| Compound | Symmetry | Case | Method | Remark | Result | observed |
|---|---|---|---|---|---|---|
| BiAsSe₂Te | - | two-dimensional structure | r2SCAN meta-GGA | - | calculated smallest direct gap 1.352 eV | - |
| Pt₂IrNiSi₄ | No. 6 | - | DFT (PBEsol) | - | mean distance from the Ir site to its 10 nearest neighbours 2.595 Å | - |
| Ti2GeO6 | C222 | +1.2% uniaxial strain along [100] | DFT-LDA | - | calculated smallest direct gap 3.716 eV | - |
| BaCdF₄ | No. 166 | - | DFT (PBEsol) | - | lowest optical phonon at the zone centre (negative if imaginary) 51.82 cm⁻¹; mean electronic relative permittivity 2.649 | - |
| Zr7C3N4 | C2/m | - | MACE-MPA-0 (machine-learned potential) | without LO-TO splitting | highest zone-center phonon 570 cm⁻¹ | - |
| TaP | No. 187 | under biaxial strain of +2.4% in the (0001) plane | DFT (PBEsol) | - | lowest optical phonon at the zone centre (negative if imaginary) 339.7 cm⁻¹ | - |
| WMo₃S₆Te₂ | No. 44 | under biaxial strain of -3% in the (010) plane | r2SCAN+rVV10 | doubtful: the gap is so narrow that the bands may be inverted | electron effective mass 0.47 electron masses | - |
| Zr₂Ti₂VN₅ | No. 160 | - | PET-OMat-S (machine-learned potential) | - | elastic constant C44 166.2 GPa; Poisson's ratio (Hill average) 0.265; longitudinal speed of sound in a polycrystal 8.273 km/s; transverse speed of sound in a polycrystal 4.681 km/s; elastic Debye temperature 708.7 K | - |
| PbSnSe₂ | No. 166 | +3.6% [112̄0] uniaxial strain, lateral dimensions fixed | DFT (PBE) | - | energy relative to the unstrained cell 8.610 meV/atom; uniaxial stress, positive in tension 2.693 GPa | - |
| Ru₂CoNiGe₄ | No. 166 | - | SevenNet-0 (machine-learned potential) | doubtful: it relaxed to a cell whose proportions differ from the given one's by over 8% | volume 14 Å³ per atom | - |
| B2 AlPt | - | - | r2SCAN meta-GGA | - | calculated band gap 0.0 eV | AlPt (P213): band gap = 0 eV (a metal, no gap) |
| HfZr2SnO8 | Pmm2 | - | DFT (PBE) | - | volume 12 Å³ per atom | - |
| Sr₃FeWO₇ | No. 107 | - | SevenNet-l3i5 (machine-learned potential) | - | elastic constant C44 49.61 GPa; Poisson's ratio (Hill average) 0.286; longitudinal speed of sound in a polycrystal 5.586 km/s; transverse speed of sound in a polycrystal 3.059 km/s; elastic Debye temperature 418.8 K | - |
| K₅AuCS | No. 160 | - | DFT (PBE) | doubtful | lattice constant c 37.85 Å | - |
| HfVS₄ | No. 164 | - | DFT (PBE) | - | density of states within about 0.4 eV of the Fermi level 0.393 states/eV per atom; spin polarisation near the Fermi level 74.26 %; largest spin moment on one atom 1.130 μB | - |
| HfZrTiO₆ | No. 156 | - | HSE06 hybrid DFT | - | calculated band gap 3.3 eV | - |